## In3Ga2AlN6 (space group P3m1, No. 156)
DFT (PBEsol) results
remark: without LO-TO splitting
ω_max(Γ): 743 cm-1

## InTe (space group Fm-3m, No. 225), -2.4% equibiaxial strain in (001)
DFT (PBEsol) results
volumetric mass density: 7.084 g/cm^3
nearest-neighbor distance averaged over all atoms: 3.007 Å
min. In–1NN distance: 3.007 Å
maximum distance from In to its first-shell neighbors: 3.143 Å
ε_zz (z normal to the (001) plane): 2.031 %
expt.: unstrained InTe (I4/mcm): density = 6.29 g/cm³ (298 K)

## MgZnO2 (space group P4/mmm, No. 123)
PW91 results
calculated VBM–CBM gap: 1.68 eV
expt.: MgZnO2 (alloy, P63mc): band gap = 4.5 eV (film)

## Ga4AlN5 (space group Cm, No. 8)
r2SCAN meta-GGA results
calculated VBM–CBM gap: 2.39 eV
expt.: Al0.2Ga0.8N (alloy, P63mc): optical gap = 3.88 eV (film, n-type, on sapphire, from transmission cut-off near 320 nm, nominal composition, optical transmission)

## SnGe3Se3Te (space group Pm)
rev-vdW-DF2 results
remark: doubtful
conduction-band effective mass: 0.38 m₀

## SnGeSeTe, sheet, -0.8% uniaxial strain along a shortest lattice vector
rev-vdW-DF2 results
remark: doubtful
ionization potential (IP): 4.08 eV

## cubic BaTiO3, +0.5% axial strain in the [110] direction
r2SCAN meta-GGA results
conduction-band effective mass: 0.64 m₀
expt.: BaTiO3 (P4mm): electron mass = 6.5 m_e (n-type)

## CoFeB (space group Ima2, No. 46), -1.6% equibiaxial strain in (001)
MACE-MPA-0 (machine-learned potential) results
E_strained − E_unstrained: 7.100 meV/atom
⟨σ_∥⟩ (tension positive): -8.317 GPa